Calculated properties

| Compound | Symmetry | Case | experiment | Theory | Remark | Result |
|---|---|---|---|---|---|---|
| AgAu2 | Immm | -1.5% biaxial strain in the (001) plane | - | PBEsol | - | density of states within about 0.2 eV of the Fermi energy 0.266 states/eV per atom; Fermi velocity averaged over the Fermi surface 12.09 10⁵ m/s; strain energy 4.911 meV per atom; mean in-plane stress σ_∥ (positive = tensile) -2.900 GPa |
| HfTaSi | Pnma | - | - | PBE | - | mass per unit volume 12.07 g/cc; average distance from each atom to its closest neighbor 2.654 Å; a 6.985 Å; unit-cell edge length b 3.618 Å; length of lattice vector c 8.438 Å; ⟨d_NN⟩ (Ta site, 6-fold coordination) 2.696 Å |
| Co3Ni | Pm-3m | - | - | PET-OMat-S (machine-learned potential) | - | E_f 0.00 eV per atom |
| TiW3Si8 | Immm | - | - | PW91 | - | calculated band-gap energy 0.00 eV |
| AlSn | P-6m2 | -4.5% uniaxial strain along [0001], other dimensions held | - | LDA | doubtful | strain energy 21.59 meV per atom |
| BaFeCoAs2 | I-4m2 | - | - | PBE | - | cell volume per atom 19.8 A^3/atom |
| SrRu2SnO6 | P4/mmm | at 8 GPa | - | LDA | - | cell volume per atom 11.2 A^3/atom |
| BeTe | F-43m | - | - | GFN1-xTB (tight binding) | - | cell volume per atom 21.4 A^3/atom |
| Cs2CuScCl6 | P-3m1 | - | - | PBEsol | - | lowest zone-center optical phonon frequency (negative if imaginary) -25.42 1/cm |
| HgSbSeS2 | - | freestanding sheet, +1.6% biaxial strain in its plane | - | PBEsol | - | ionization potential (IP) 5.93 eV |
| NaSn5 | P-421m | - | - | WC | - | density of states within about 0.4 eV of the Fermi energy 0.248 states/eV per atom |
| ZrTe2 | P63/mmc | - | ZrTe2 (P-3m1): formation enthalpy = -294.1 kJ/mol (powder, 298.15 K, fluorine combustion calorimetry) | PET-MAD-S 1.6 (machine-learned potential) | doubtful: it includes the strain energy of another functional's geometry | E_f -0.94 eV per atom |
| TaMo3S8 | Pmm2 | - | - | GFN1-xTB (tight binding) | doubtful: it relaxed to a cell whose proportions differ from the given one's by over 8% | density of states within about 0.4 eV of the Fermi energy 0.296 states/eV per atom |
| RuFe5Pt2 | Cmmm | +1.5% shear strain between [100] and [010] | - | revPBE | - | magnetization M 1.80 Bohr magnetons per atom |
| NiTa2 | Fm-3m | - | - | EAM (force field) | without LO-TO splitting | ω_max(Γ) 249 1/cm |
| SnGeO4 | I-4m2 | +2.4% uniaxial strain along [001] | - | PBE+D3(BJ) | - | cell volume per atom 12.7 A^3/atom |